KCuS (space group P63/mmc) by DFT-r2SCAN → volume per atom 21.5 Å³ per atom
InGa3PSb3 (space group P3m1), +1% uniaxial strain along [0001] by DFT-r2SCAN → volume per atom 28.3 Å³ per atom
Y$_{2}$GaSi$_{2}$ (space group C2/m, No. 12) by DFT-r2SCAN → volume per atom 20.5 Å³ per atom
K$_{2}$PdS$_{2}$ (space group Cmc2$_{1}$, No. 36) by DFT-r2SCAN → volume per atom 24.9 Å³ per atom
Ca4OS3 (space group Pmn21) by BEEF-vdW → volume per atom 25.9 Å³ per atom
Cu$_{2}$HgIn$_{2}$SeS$_{4}$ (space group Cm, No. 8) by PET-OMAD-S (machine-learned potential) → volume per atom 22.3 Å³ per atom
Sm2Rh6BC (space group Fm-3m) by mBEEF (remark: doubtful: the cell isn't fully relaxed) → volume per atom 14.7 Å³ per atom
Ba$_{3}$Li$_{2}$Zn (space group P4/mmm, No. 123) by HISS+SOC → volume per atom 41.2 Å³ per atom
SrAu$_{5}$ (space group F$\bar{4}$3m, No. 216) by DFT-r2SCAN → volume per atom 20.5 Å³ per atom [lab value: SrAu5 (P6/mmm): volume 21.10 Å³/atom (diffraction)]
B2 RhMn by MACE-MPA-0 (machine-learned potential) → volume per atom 14.2 Å³ per atom [lab value: volume 14.20 Å³/atom (diffraction)]
Ni$_{2}$TaPO$_{7}$ (space group Cm, No. 8) by DFT-r2SCAN (remark: not the ground state) → volume per atom 11.8 Å³ per atom
NbRh (space group P4/mmm, No. 123), (100) in-plane biaxial strain of +1.6% by BEEF-vdW → volume per atom 16.3 Å³ per atom [lab value: unstrained NbRh (P4/mmm): volume 15.38 Å³/atom (diffraction)]
NbCo$_{2}$Cu (space group Fm$\bar{3}$m, No. 225) by optB88-vdW → volume per atom 12.4 Å³ per atom
AlZr2Sn (space group I4/mmm) by DFT (LDA) → volume per atom 19.5 Å³ per atom
Li$_{2}$HgBr$_{4}$ (space group I$\bar{4}$2m, No. 121), P = 0.5 GPa by r2SCAN+D4 → volume per atom 27.6 Å³ per atom
ZnHgPb2O6 (space group R3) by DFT-PBEsol → volume per atom 13.3 Å³ per atom
TiTaIr$_{2}$ (space group Pm, No. 6) by DFT-r2SCAN → volume per atom 15.7 Å³ per atom
Hf$_{2}$TiRh$_{3}$Ni$_{2}$B (space group Amm2, No. 38) by DFT-HSE06 → volume per atom 13.6 Å³ per atom
Ga4BP4Sb (space group R3m), at 12 GPa by DFT (LDA) → volume per atom 17.4 Å³ per atom
AuAlSSe (space group I2$_{1}$2$_{1}$2$_{1}$, No. 24) by DFT-PBEsol → volume per atom 22.0 Å³ per atom
ordered Sn$_{0.5}$Ge$_{0.5}$O$_{2}$ (space group Cmmm, No. 65), (001) in-plane biaxial strain of +3% by AM05 → volume per atom 11.6 Å³ per atom
CeRuAsO (space group P4/nmm) by DFT-HSE06 (remark: doubtful) → volume per atom 17.6 Å³ per atom
V3Al (space group Pm-3n) by rSCAN → volume per atom 13.7 Å³ per atom
ordered Sc$_{0.25}$Al$_{0.75}$N (space group P3m1, No. 156), (0001) in-plane biaxial strain of +1% by vdW-DF2 → volume per atom 12.1 Å³ per atom